We ran r²SCAN on hexagonal Cu$_2$PdSn (P$\bar{6}$m2, hexagonal) and found that its lowest zone-centre optic mode frequency (negative when imaginary) is 76.56 cm⁻¹.
We ran PBE on rock-salt magnesium sulfide (Fm$\bar{3}$m, cubic) ((001)-plane biaxial strain: +2%, cell clamped out of plane) and found that its orientationally averaged effective hole mass (harmonic average) is 0.497 mₑ.
When Ruddlesden-Popper barium orthostannate is calculated with rigid-ion Morse (force field), the average volume per atom is 16.4 Å³ per atom. Experimentally, it has a volume of 16.17 Å³/atom (diffraction).
We ran PBEsol on trigonal BeCdMgS$_3$ (P3m1, trigonal) and found that its static ε$_r$ is 8.6.